Computed values

1. TaWO$_{4}$ (space group Cmmm, #65): PET-MAD-S 1.6 (machine-learned potential) K$_{0}$ 277 GPa
2. Fe$_{5}$Co$_{2}$ (space group C2/m, #12): EAM (force field) K$_{0}$ 180 GPa
3. Mo2ZrSi2 (space group I4/mmm): SevenNet-l3i5 (machine-learned potential) K$_{0}$ 178 GPa
4. In2CO (space group P4/mmm): MACE-MPA-0 (machine-learned potential) K$_{0}$ 134 GPa
5. InAlO$_{3}$ (space group R3m, #160): DFT (PBEsol) K$_{0}$ 197 GPa
6. GeSi$_{11}$ (space group P3m1, #156): GFN1-xTB (tight binding) K$_{0}$ 83 GPa
7. Fe (elemental iron) (space group Fm$\bar{3}$m, #225): optB86b-vdW (remark: doubtful) K$_{0}$ 303 GPa [experimental value: Fe (alpha (bcc), Im-3m): bulk modulus = 164 GPa (powder, 298 K, X-ray diffraction in diamond anvil cell)]
8. CdAs$_{2}$O$_{6}$ (cadmium metaarsenate) (space group P$\bar{3}$1m, #162), in the MnAs$_{2}$O$_{6}$ lattice: DFT (PBE) K$_{0}$ 177 GPa
9. rock salt vanadium(IV) carbide (space group Fm$\bar{3}$m, #225): DFT (r2SCAN) K$_{0}$ 322 GPa
10. Ti$_{4}$Ru$_{2}$CN (space group P$\bar{3}$m1, #164): SevenNet-0 (machine-learned potential) K$_{0}$ 253 GPa
11. Cs4BiTaF12 (space group P-3m1): SevenNet-0+D3(BJ) (machine-learned potential) K$_{0}$ 13 GPa
12. TaNbBi$_{2}$ (space group Imm2, #44): DFT (PBEsol) K$_{0}$ 125 GPa
13. H$_{2}$NiO$_{2}$ (space group P$\bar{3}$m1, #164): LDA+U K$_{0}$ 87 GPa [experimental value: bulk modulus = 88 GPa]
14. bct elemental tin (space group I4/mmm, #139): DFT (r2SCAN) (remark: doubtful: it relaxed to a cell whose proportions differ from the given one's by over 8%) K$_{0}$ 50 GPa [experimental value: bulk modulus = 56.65 GPa (body-centered tetragonal, high-pressure phase, extrapolated to zero pressure, diamond anvil XRD)]
15. MgMnOS (space group Cm, #8): CHGNet 0.3.0 (machine-learned potential) K$_{0}$ 88 GPa
16. Mg$_{6}$S$_{3}$Se$_{2}$Te (space group P4/mmm, #123): SevenNet-l3i5 (machine-learned potential) K$_{0}$ 64 GPa
17. CuCo (space group P$\bar{6}$m2, #187): MACE-MPA-0 (machine-learned potential) K$_{0}$ 162 GPa
18. ZrNbC2 (space group P4/mmm): DFT (PBEsol) K$_{0}$ 277 GPa
19. Sn2N2S (space group Immm): revPBE K$_{0}$ 85 GPa
20. Ni$_{4}$Bi$_{3}$Sb (space group P$\bar{6}$m2, #187): MACE-MPA-0 (machine-learned potential) K$_{0}$ 92 GPa
21. K3TiF7 (space group P4/mbm): PET-MAD-S 1.6 (machine-learned potential) K$_{0}$ 34 GPa
22. omeiite (OsAs$_{2}$): MACE-MPA-0+D3(BJ) (machine-learned potential) K$_{0}$ 218 GPa
23. Ba$_{8}$Sb$_{4}$OH$_{2}$ (space group I4/mmm, #139): DFT (r2SCAN) K$_{0}$ 35 GPa
24. PdNi$_{2}$ (space group P$\bar{3}$m1, #164): SevenNet-l3i5 (machine-learned potential) K$_{0}$ 174 GPa